Within SCAN, MoVSi₄ [C2/m] is found to have a theoretical band gap of 0.00 eV.
Within LDA, TiVSi4 [P21/m] is found to have a N(E) within ~0.4 eV of E_F of 0.511 states/eV per atom.
CoSe [P6₃/mmc] was studied in MACE-MPA-0 (machine-learned potential), where its V/N equals 15.0 Å3/atom. As measured, CoSe (P63/mmc) has a volume of 15.12 Å³/atom (diffraction).
beta-PtO₂ [Pnnm] (+1.2% isotropic strain within the (001) plane) was studied in HSE06@PBE, where its theoretical band gap equals 1.60 eV. In the lab, PtO2 (P-3m1) shows a band gap of 1.3 eV (film, optical).
Within PET-OMat-S (machine-learned potential), BAlAsSb [R3m] is found to have a C44 of 43.35 GPa.
Within PBEsol, alpha-Ga₂O₃ (pressure: 15 GPa) is found to have a V/N of 9.2 Å3/atom. Experiment gives Ga2O3 (C2/m) at ambient pressure a volume of 10.44 Å³/atom (273 K, diffraction).
ZrSiC₂ [P6₃mc] (+2.4% isotropic strain within the (0001) plane) was studied in PBEsol, where its out-of-plane strain normal to (0001) equals -1.335 %.
Within r2SCAN, Ta2MoZn [Fm-3m] is found to have a V/N of 16.4 Å3/atom.
Ti₂WHfO₈ [P4̄m2] ((110) in-plane biaxial strain of +3%, no out-of-plane cell relaxation) was studied in PBEsol (remark: doubtful), where its N(E) within ~0.4 eV of E_F equals 0.457 states/eV per atom and its spin polarization P close to the Fermi level equals 53.77 %.
Within GFN1-xTB (tight binding), Ti2O3 [R-3m] (remark: doubtful: it relaxed to a cell whose proportions differ from the given one's by over 8%) is found to have a V/N of 20.8 Å3/atom. As measured, Ti2O3 (R-3c) has a volume of 10.53 Å³/atom (diffraction).
fluorite-type CoSi₂ (+0.75% isotropic strain within the (001) plane) was studied in PET-OMAD-S (machine-learned potential), where its lowest zone-center optical phonon frequency (negative if imaginary) equals 320.4 cm⁻¹.
2H-WTe₂ [P6₃/mmc] was studied in rev-vdW-DF2, where its lowest zone-center optical phonon frequency (negative if imaginary) equals 22.82 cm⁻¹.